DFT results

At the LAK level, rock-salt PbSe in Fm-3m shows a volume of 31.4 Å³/atom. When PbSe (Fm-3m) is measured, the volume is 28.71 Å³/atom (diffraction).
According to SevenNet-0 (machine-learned potential), rhombohedral elemental bismuth has a volume of 35.9 Å³/atom. Experiment gives it a volume of 34.99 Å³/atom (4 K, diffraction).
According to PET-MAD-S 1.6 (machine-learned potential), orthorhombic Zn (zinc metal) in Cmcm, orthorhombic (remark: doubtful: it relaxed to a cell whose proportions differ from the given one's by over 8%) has a volume of 15.1 Å³/atom. Measurements on Zn (P63/mmc) find a volume of 15.21 Å³/atom (diffraction).
According to PET-OMat-S (machine-learned potential), cubic Al (aluminium) in Fm3̄m, cubic has a volume of 16.4 Å³/atom. When it is measured, the volume is 16.60 Å³/atom (diffraction).
At the GGA-PBEsol level, MgSc2Ga2 in P4/mbm shows a volume of 19.4 Å³/atom. When it is measured, the volume is 20.07 Å³/atom (293 K, diffraction).
At the GFN1-xTB (tight binding) level, AgI in Fm-3m shows a volume of 28.9 Å³/atom. As measured, AgI (P6mm) has a volume of 34.45 Å³/atom (diffraction).
At the GGA-PBEsol level, trigonal ZnHgSSe in P3m1, trigonal shows a volume of 23.9 Å³/atom.
According to MACE-MPA-0 (machine-learned potential), trigonal CrRe₂ in P3̄m1, trigonal has a volume of 14.2 Å³/atom.
According to LDA, monoclinic RbBS₃ in P2₁/c, monoclinic has a volume of 21.6 Å³/atom. In the lab, it shows a volume of 23.33 Å³/atom (diffraction).
According to MACE-MPA-0 (machine-learned potential), Mg2CdZnO4 in P3m1 has a volume of 13.3 Å³/atom.
At the MACE-MPA-0 (machine-learned potential) level, monoclinic Pt₂Pd₂Si₃Ge in Pm, monoclinic shows a volume of 15.4 Å³/atom.
At the PET-MAD-S 1.6 (machine-learned potential) level, monoclinic ordered Hg₀.₂₅Zn₀.₇₅Se in Cm, monoclinic shows a volume of 24.4 Å³/atom.
According to PET-MAD-S 1.6 (machine-learned potential), CuPt-ordered GaAlAs2 in R3m has a volume of 22.9 Å³/atom.
According to PET-OMat-S (machine-learned potential), trigonal ordered InP₀.₅Sb₀.₅ in P3m1, trigonal has a volume of 31.4 Å³/atom.
According to r²SCAN, ilmenite-type silver bismuthate has a volume of 14.7 Å³/atom. In experiments on it, the volume is 14.81 Å³/atom (diffraction).
At the PET-OMat-S (machine-learned potential) level, orthorhombic Ni₃Sb in Pmmn, orthorhombic shows a volume of 12.9 Å³/atom. In the lab, it shows a volume of 13.02 Å³/atom (diffraction).
According to r²SCAN, TiTaGe2Si2 in F222 has a volume of 15.1 Å³/atom.
According to SevenNet-0 (machine-learned potential), θ-Al2O3 in C2/m has a volume of 9.6 Å³/atom. When Al2O3 (C2/m) is measured, the volume is 9.37 Å³/atom (diffraction).
At the MACE-MPA-0 (machine-learned potential) level, cubic ReTe₂ (rhenium ditelluride) in Pa3̄, cubic shows a volume of 23.2 Å³/atom.
According to SevenNet-0 (machine-learned potential), tetragonal Al₂Sc₂BiLa₃O₁₂ in P4̄, tetragonal has a volume of 12.2 Å³/atom.
According to Stillinger-Weber (force field), monoclinic Zn₈S₄Se₃Te in Pm, monoclinic has a volume of 22.2 Å³/atom.
At the GGA-PBE level, monoclinic NiPdGe₂ in P2₁/m, monoclinic shows a volume of 15.2 Å³/atom.
At the GGA-PBEsol level, tetragonal AlTaO₄ (aluminum orthotantalate) in I4₁md, tetragonal shows a volume of 10.3 Å³/atom. Experiment gives AlTaO4 (C2/m) a volume of 11.73 Å³/atom (diffraction).
At the GGA-PBE level, tetragonal Hf₂SrBaO₆ in I4̄2m, tetragonal shows a volume of 14.5 Å³/atom.